Calculated properties

Calculations on the (001) surface of ScZr2Ni4Si4 (space group Immm) (ending in ScSi2 over Zr and, on the other side, ending in Zr over 2 Ni) with DFT (r2SCAN) yield a mean surface energy of 1.99 J/m² and a mean tensile surface stress averaged over directions of 2.2 N/m.

Calculations on the (011) surface of CaSnO3 (space group Cmcm) (ending in O over O and O, from the bulk band edges) with DFT (r2SCAN) yield an ionization potential of 7.64 eV. Experimentally, CaSnO3 (Pnma) has an ionisation energy of 8.207 eV (film, 17 nm, in situ UPS).

With DFT (r2SCAN), we obtain for anti-post-perovskite V₃PN a formation energy of -1.05 eV/atom.

Calculations on O vacancy in Ca3In2Si3O12 (space group Ia-3d) (in the growth that favours it most) with r2SCAN with HSE06 band edges (remark: further charges may be stable) yield a formation energy with Fermi level at valence band top (charge +2) of -4.00 eV, a formation energy with Fermi level at valence band top (charge +1) of -0.36 eV and a formation energy with Fermi level at valence band top (charge 0) of 2.52 eV.

With DFT (r2SCAN), we obtain for the (0001) facet of SrInSn (space group P6₃/mmc, no. 194) (a half-occupied layer of Sr termination above Sn) a work function of 1.96 eV.

Calculations on a F atom occupying an O lattice site in TlCd(NO₂)₃ (space group R3, no. 146) (site 9b at 0.0 0.77 0.29) with r2SCAN with HSE06 band edges (remark: further charges may be stable) yield a transition level above valence band (+1/0) of 1.06 eV and a transition level below conduction band (+1/0) of 2.79 eV.

Calculations on F on O's site next to La on Zr's site in ZrSiO4 (space group I41/amd) with hybrid DFT (HSE06) yield a binding energy (positive if they attract) (Fermi level at the valence band's top) of 0.20 eV, a binding energy (positive if they attract) (Fermi level at mid-gap) of 0.59 eV and a binding energy (positive if they attract) (between neutral defects) of 5.88 eV.

With DFT (r2SCAN), we obtain for the (110) surface of Heusler Cu2ZrAl (space group Fm-3m) (ending in Cu2ZrAl over Cu2ZrAl) a tensile surface stress averaged over directions of 2.4 N/m.

With DFT (r2SCAN), we obtain for the (0 0 1) facet of barite-type barium selenate (O termination above O and Ba, from the bulk band edges) an ionization potential of 7.62 eV.

With DFT (r2SCAN), we obtain for a neutral B vacancy in SrAl₂O(BO₃)₂ (space group R-3c, no. 167) (B-rich) a formation energy of 10.67 eV.

Calculations on the (0 0 1) facet of rubidium ozonide (space group P2₁/c, no. 14) (O termination above O and Rb, from the bulk band edges) with DFT (r2SCAN) yield an electron affinity of 3.74 eV.

With PBE0, we obtain for the Zn-Ga pair (Zn_Ga–Gaᵢ) in monoclinic gallium sesquioxide a binding energy (positive if they attract) (Zn_Ga(-1) + Ga_i(+3) → Zn_Ga–Ga_i(+2)) of 2.22 eV.

With DFT (r2SCAN), we obtain for the (11-20) surface of NdMgPt (space group P-62m) (ending in 2 Mg over 3 Pt) a work function of 3.39 eV.

Calculations on the (0 1 0) facet of ScVO₂(SeO₃)₂ (space group P2₁/c, no. 14) (O termination above Sc, from the bulk band edges) with hybrid DFT (HSE06) yield an electron affinity of 3.65 eV.

With r2SCAN+rVV10, we obtain for the (0 0 1) facet of TaRuSe₄ (space group Pmn2₁, no. 31) (2 Se termination above 2 Se and Ta₂Ru₂ and, on the other side, 2 Se termination above Se) a mean surface energy of 0.19 J/m², a cleavage energy of 23.6 meV/Å² and a mean tensile surface stress averaged over directions of 0.3 N/m.

Calculations on the (001) surface of MoB (space group I41/amd) (ending in B over Mo) with DFT (r2SCAN) yield a tensile surface stress averaged over directions of 3.8 N/m.

Calculations on interstitial H diffusion in zinc-blende boron nitride (q=-1) with RPA+ on HSE06's orbitals (remark: this method missed its lab check) yield a migration barrier (in all three dimensions) of 1.42 eV.

Calculations on the (0 0 1) facet of Ba₆O₅F (space group C2/m, no. 12) (a half-occupied layer of Ba termination above O₂F) with DFT (r2SCAN) yield a work function of 2.65 eV.

With DFT (r2SCAN), we obtain for the (1 0 1) facet of Ca₂In (space group Pnma, no. 62) (In termination above Ca and Ca) a work function of 3.16 eV.

Calculations on the (0 0 1) facet of MgSe₂ (space group Pnnm, no. 58) (MgSe₂ termination above MgSe₂, from the bulk band edges) with DFT (r2SCAN) yield an electron affinity of 4.03 eV.

Calculations on the (1 1 0) facet of Nb₂₁S₈ (space group I4/m, no. 87) (a half-occupied layer of Nb termination above Nb and S) with DFT (r2SCAN) yield a surface energy of 1.70 J/m2.

Calculations on a neutral Ni vacancy in Sm₁₁Ni₄In₉ (space group Cmmm, no. 65) (Ni-rich) with DFT (r2SCAN) yield a formation energy of 0.75 eV.

Calculations on the (110) surface of Mn2GeS4 (space group Pnma) (ending in half a plane of Mn over 2 S, GeS2, Mn, half a plane of Mn and Mn) with DFT (r2SCAN) yield a surface energy of 0.61 J/m2.

Calculations on P₂TeS₈ (space group C2/m, no. 12) with r2SCAN+rVV10 yield a layer electron affinity of 4.86 eV, a layer thickness between outermost nuclei of 3.29 Å, a layer spacing in the crystal of 5.31 Å and a shortest contact between layers of 3.35 Å.